With DFT (r2SCAN), we obtain for a Ti2MoBe(110) slab in P4/mmm, tetragonal a work function of 4.51 eV.
Calculations on Mg3Cu3Be in P3m1, trigonal with DFT (PBEsol) yield a volume of 14.5 Å³ per atom.
With HSE06, as a correction to r²SCAN+rVV10, we obtain for a CrSiTeO8(001) slab in P2_1/c, monoclinic (remark: the crystal distorts in a learned potential) an ionisation energy by HSE06 of 9.82 eV and an electron affinity by HSE06 at the most stable face of 6.20 eV.
Calculations on Mo3SeF24 in Fm-3m with r²SCAN+D3 yield a net magnetic moment of 0.00 μB per atom.
With DFT (r2SCAN), we obtain for HfZr3O8 in P-4m2 a volume of 14.3 Å³ per atom.
With hybrid DFT (HSE06), we obtain for BiAlS3 in Pm, monoclinic a theoretical least direct gap of 3.16 eV and a theoretical band gap with spin-orbit coupling of 2.06 eV.
Calculations on BaCa3(O2)4 in P2/c, monoclinic (start: r²SCAN) with GW (G₀W₀@r²SCAN) yield a theoretical band gap of 5.31 eV.
With DFT (r2SCAN), we obtain for a Co3Si(011) slab in Pmmm, orthorhombic a surface energy of 2.50 J/m².
With DFT (r2SCAN), we obtain for LaTi3TaN5 in Pmmn, orthorhombic a bulk modulus of 243 GPa.
With r²SCAN+U+rVV10, we obtain for Cu13O7 in C2/c, monoclinic a formation energy of -0.56 eV per atom.
Calculations on a LiNbSeS(0001) slab in R3m, rhombohedral with r²SCAN+rVV10 (remark: may be polar) yield a surface energy of 0.79 J/m².
Calculations on Ti2SnO6 in C2/m, monoclinic with DFT (r2SCAN) yield an electron self-trapping energy of 0.22 eV, a depth of the self-trapped electron's level of 0.98 eV and a depth of the level of an electron self-trapped on Ti of 0.98 eV.
With DFT (r2SCAN), we obtain for Cr2B in Fddd a theoretical band gap of 0.00 eV. As measured, it has a band gap of 0 eV (a metal, no gap).
With hybrid DFT (HSE06), we obtain for Sr3PbS4 in R-3m, rhombohedral a theoretical least direct gap of 2.90 eV and a theoretical band gap with spin-orbit coupling of 2.52 eV.
Calculations on Sr3Si2As4 in C2/c with r²SCAN+rVV10 yield a density of 4.27 g/cm³, an energy above competing phases of -55 meV/atom and a cohesive energy of 4.08 eV/atom.
With DFT (r2SCAN), we obtain for CuV3O9 in P-6c2 a volume of 16.7 Å³ per atom.
With DFT (r2SCAN), we obtain for K7Sc2In7O16 in R3m, rhombohedral a theoretical band gap of 2.15 eV.
With DFT (r2SCAN), we obtain for Ti5Fe4Hg2 in I4/mmm, tetragonal (remark: the magnetic order is undecided) a net magnetic moment of 0.00 μB per atom.
With DFT (r2SCAN), we obtain for Ti16N15 in P4/mmm, tetragonal a volume of 9.8 Å³ per atom.
Calculations on Zr2O in P-31m with DFT (r2SCAN) yield a shear modulus of 95 GPa and a Young's modulus of 240 GPa.
Calculations on VNiPt2 in Pmmn, orthorhombic with DFT (r2SCAN) yield a theoretical band gap of 0.00 eV.
With DFT (r2SCAN), we obtain for BaLa2V2O7 in I4/mmm a largest atomic moment of 1.37 μB, a magnetisation of 0.00 T and a lead of parallel spins over the best other order of -49 meV per magnetic atom.
Calculations on BiVO5 in C2/c, monoclinic with DFT (r2SCAN) yield a volume of 15.7 Å³ per atom.
With r²SCAN+U, we obtain for TlPbY15Ni15O56 in C2/m, monoclinic a net magnetic moment of 0.00 μB per atom.
Calculations on Ti2Os3Si in I4/mmm, tetragonal with DFT (r2SCAN) yield a bulk modulus of 285 GPa.
With DFT (r2SCAN), we obtain for Lu3Y2Ge3 in P6_3/mcm, hexagonal a volume of 23.9 Å³ per atom.
With r²SCAN+U, we obtain for Sr2LaCuNi2Te2O12 in P2_1, monoclinic a net magnetic moment of 0.00 μB per atom.
Calculations on a (100) slab of anhydrite (CaSO4) in Cmcm, orthorhombic with r²SCAN+rVV10 yield a semilocal ionisation energy of 7.98 eV and a semilocal electron affinity of 1.07 eV.
With DFT (r2SCAN), we obtain for Cu4GeS4 in P21/c a density of 4.83 g/cm³, an energy above competing phases of 55 meV/atom and a cohesive energy of 3.80 eV/atom. Experiment gives it a density of 4.789 g/cm³ (single crystal, calculated from X-ray cell).
Calculations on a chalcopyrite CuGaTe2(111) slab with r²SCAN+rVV10 (remark: may be polar) yield a surface energy of 0.61 J/m².
With DFT (r2SCAN), we obtain for KNb8O14 in C2/m a volume of 12.3 Å³ per atom.
With DFT (r2SCAN), we obtain for B2ONF in Cmcm, orthorhombic an electronic permittivity by r2SCAN of 2.58.